DFT results

rev-vdW-DF2 run on V2NbS2Se4 in P3m1, ferromagnetic order finished: lattice parameter along the a axis = 3.321 angstrom, cell parameter along the c axis = 19.11 angstrom, ρ = 5.227 g/cm^3, mean NN distance = 2.488 angstrom
r2SCAN meta-GGA run on Ba2MnB2O6 in C2/m, no spin (remark: doubtful) finished: lattice parameter along the a axis = 9.247 angstrom, unit cell dimension b = 5.325 angstrom, cell parameter along the c axis = 6.179 angstrom
HSE06+D3 run on carbon dioxide in P42/mnm, under 1 GPa pressure (remark: doubtful: two programs disagree under rVV10) finished: lattice parameter along the a axis = 4.187 angstrom, dilatation ΔV/V = -9.598 %
r2SCAN meta-GGA run on MgHg3Se4 in Pc, +1% uniaxial strain along [001] finished: lattice parameter along the a axis = 7.511 angstrom, unit cell dimension b = 8.617 angstrom, cell parameter along the c axis = 7.594 angstrom, ρ = 6.782 g/cm^3, mean NN distance = 2.629 angstrom, minimum first-shell distance around Hg = 2.669 angstrom
r2SCAN meta-GGA run on Mo2Hf3C2N3 in R3m, under 7.5 GPa pressure finished: lattice parameter along the a axis = 3.203 angstrom, cell parameter along the c axis = 37.64 angstrom, ρ = 11.82 g/cm^3, mean NN distance = 2.182 angstrom, minimum first-shell distance around N = 2.181 angstrom, maximum distance from N to its first-shell neighbors = 2.426 angstrom
r2SCAN meta-GGA run on Ag5PdAl in P1, at 4 GPa finished: lattice parameter along the a axis = 4.796 angstrom, unit cell dimension b = 4.939 angstrom, cell parameter along the c axis = 4.963 angstrom, ρ = 9.962 g/cm^3, mean NN distance = 2.738 angstrom, minimum first-shell distance around Pd = 2.681 angstrom
r2SCAN meta-GGA run on molybdenum diphosphide in Cmc21, under biaxial strain of +0.8% in the (001) plane finished: lattice parameter along the a axis = 3.188 angstrom, unit cell dimension b = 11.29 angstrom, cell parameter along the c axis = 4.975 angstrom, ρ = 5.860 g/cm^3, mean NN distance = 2.274 angstrom, minimum first-shell distance around Mo = 2.494 angstrom; vs measured: MoP2 (Cmc21): a = 3.145, b = 11.184, c = 4.984 Å (X-ray powder diffraction, on the paper's own axes)
r2SCAN meta-GGA run on Co6ZrGe4Si2 in P-6m2, under biaxial strain of +3% in the (0001) plane finished: lattice parameter along the a axis = 5.124 angstrom, cell parameter along the c axis = 7.477 angstrom, ρ = 7.730 g/cm^3, mean NN distance = 2.396 angstrom, minimum first-shell distance around Zr = 2.547 angstrom, maximum distance from Zr to its first-shell neighbors = 3.172 angstrom
HSE06 hybrid DFT run on PbNiC2O6 in R-3m, at 7.5 GPa finished: lattice parameter along the a axis = 4.883 angstrom, cell parameter along the c axis = 15.75 angstrom, ρ = 5.912 g/cm^3, mean NN distance = 1.499 angstrom, minimum first-shell distance around C = 1.274 angstrom, maximum distance from C to its first-shell neighbors = 1.274 angstrom
HSE06 hybrid DFT run on La2AsPO8 in I-4 finished: lattice parameter along the a axis = 5.094 angstrom, cell parameter along the c axis = 11.86 angstrom, ρ = 5.522 g/cm^3, mean NN distance = 1.763 angstrom, minimum first-shell distance around P = 1.547 angstrom, maximum distance from P to its first-shell neighbors = 1.547 angstrom
HSE06 hybrid DFT run on ordered Cd0.2Mg0.2Zn0.6O in P1, +1.2% axial strain in the [010] direction finished: lattice parameter along the a axis = 4.669 angstrom, unit cell dimension b = 5.784 angstrom, cell parameter along the c axis = 5.696 angstrom, ρ = 5.358 g/cm^3, mean NN distance = 2.001 angstrom, minimum first-shell distance around O = 1.966 angstrom
r2SCAN meta-GGA run on FeCo3Pt in P21/m finished: lattice parameter along the a axis = 5.759 angstrom, unit cell dimension b = 3.631 angstrom, cell parameter along the c axis = 5.787 angstrom, ρ = 11.74 g/cm^3, mean NN distance = 2.468 angstrom, conventional unit cell angle β = 91.06 deg
r2SCAN meta-GGA run on ordered Ga0.625Al0.375As0.125Sb0.875 in Pmm2 finished: lattice parameter along the a axis = 4.309 angstrom, unit cell dimension b = 8.629 angstrom, cell parameter along the c axis = 12.17 angstrom, ρ = 4.977 g/cm^3, mean NN distance = 2.613 angstrom
r2SCAN meta-GGA run on calcium iron iridium germanide CaFeIrGe2 in I-4m2 finished: lattice parameter along the a axis = 4.051 angstrom, cell parameter along the c axis = 10.71 angstrom, ρ = 8.191 g/cm^3, mean NN distance = 2.594 angstrom, minimum first-shell distance around Fe = 2.458 angstrom, maximum distance from Fe to its first-shell neighbors = 2.458 angstrom
r2SCAN meta-GGA run on Pb3Ti2SnO9 in Cm, -1.5% uniaxial strain along [001] finished: lattice parameter along the a axis = 10.00 angstrom, unit cell dimension b = 5.653 angstrom, cell parameter along the c axis = 6.838 angstrom, ρ = 8.420 g/cm^3, mean NN distance = 2.033 angstrom, minimum first-shell distance around Sn = 2.003 angstrom
r2SCAN meta-GGA run on PtSiGe in P4/nmm finished: lattice parameter along the a axis = 4.110 angstrom, cell parameter along the c axis = 6.044 angstrom, ρ = 9.620 g/cm^3, mean NN distance = 2.524 angstrom
r2SCAN meta-GGA run on lithium superoxide in Pnnm finished: lattice parameter along the a axis = 4.073 angstrom, unit cell dimension b = 4.833 angstrom, cell parameter along the c axis = 2.572 angstrom, ρ = 2.554 g/cm^3, mean NN distance = 1.558 angstrom, minimum Li–neighbor distance d_min = 2.034 angstrom; vs measured: a = 3.992, b = 4.877, c = 2.961 Å (diffraction, on the paper's own axes)
r2SCAN meta-GGA run on Ga4SbBi3 in R3m finished: lattice parameter along the a axis = 4.452 angstrom, cell parameter along the c axis = 43.62 angstrom, ρ = 6.836 g/cm^3, mean NN distance = 2.713 angstrom, minimum first-shell distance around Ga = 2.664 angstrom, maximum distance from Ga to its first-shell neighbors = 2.751 angstrom
r2SCAN meta-GGA run on Sc-Ru-Co compound Sc4RuCo in I422, under 8 GPa pressure finished: lattice parameter along the a axis = 6.164 angstrom, cell parameter along the c axis = 5.627 angstrom, ρ = 5.279 g/cm^3, mean NN distance = 2.672 angstrom, minimum first-shell distance around Sc = 2.672 angstrom, maximum distance from Sc to its first-shell neighbors = 2.672 angstrom
r2SCAN meta-GGA run on cadmium tin fluoride Cd3SnF2 in Cmcm, under 1 GPa pressure finished: lattice parameter along the a axis = 7.730 angstrom, unit cell dimension b = 11.61 angstrom, cell parameter along the c axis = 5.215 angstrom, ρ = 7.011 g/cm^3, mean NN distance = 2.436 angstrom, average distance from the Cd site to its first coordination shell = 2.342 angstrom
r2SCAN meta-GGA run on BaSrRu2O6 in P63/mmc, at 6 GPa finished: lattice parameter along the a axis = 5.595 angstrom, cell parameter along the c axis = 9.288 angstrom, ρ = 6.900 g/cm^3, mean NN distance = 2.133 angstrom, minimum first-shell distance around O = 1.954 angstrom, maximum distance from O to its first-shell neighbors = 1.988 angstrom
r2SCAN meta-GGA run on nickel indium telluride Ni3In2Te2 in C2/m, under biaxial strain of +1% in the (100) plane finished: lattice parameter along the a axis = 12.22 angstrom, unit cell dimension b = 3.992 angstrom, cell parameter along the c axis = 6.474 angstrom, ρ = 8.006 g/cm^3, mean NN distance = 2.552 angstrom, minimum first-shell distance around In = 2.672 angstrom
r2SCAN meta-GGA run on Ni6SiGe in R-3m, +0.5% uniaxial strain along [0001] finished: lattice parameter along the a axis = 4.945 angstrom, cell parameter along the c axis = 24.37 angstrom, ρ = 8.744 g/cm^3, mean NN distance = 2.452 angstrom, minimum first-shell distance around Ni = 2.446 angstrom, maximum distance from Ni to its first-shell neighbors = 2.524 angstrom
r2SCAN meta-GGA run on MgZrRuRh in F-43m finished: lattice parameter along the a axis = 6.356 angstrom, ρ = 8.267 g/cm^3, mean NN distance = 2.752 angstrom